Simulation summary

At the PBEsol level, hexagonal ReB$_{2}$ ([0001] axis strained uniaxially by +1%) shows a phonon-limited resistivity at 300 K of 6 μΩ cm. According to PBEsol, Rb (space group Im-3m) has a phonon-limited resistivity at 300 K of 14 μΩ cm. Measurements on it find a resistivity of 12.8 μΩ cm (293 K). At the PBEsol level, ZrTaC$_{2}$ (space group P4/mmm) ((1+1) SL) (remark: doubtful) shows a phonon-limited resistivity at 300 K of 17 μΩ cm. According to PBEsol, WTa$_{2}$ (space group P-3m1) has a phonon-limited resistivity at 300 K of 11 μΩ cm. At the PBEsol level, B2 CoAl (space group Pm-3m) (+1.6% biaxial (001) strain at constant perpendicular cell length) shows a phonon-limited resistivity at 300 K of 4 μΩ cm. In the lab, unstrained CoAl (Pm-3m) shows a resistivity of 14 μΩ cm (295 K). According to PBEsol, MgPd$_{3}$ (space group I4/mmm) has a phonon-limited resistivity at 300 K of 13 μΩ cm. According to r2SCAN, C15 LaPt2 (space group Fd-3m) has a phonon-limited resistivity at 300 K of 27 μΩ cm. At the PBEsol level, γ-TiAl (space group P4/mmm) shows a phonon-limited resistivity at 300 K of 20 μΩ cm. In the lab, TiAl (phase not stated) shows a resistivity of 48.5 μΩ cm (fused sample).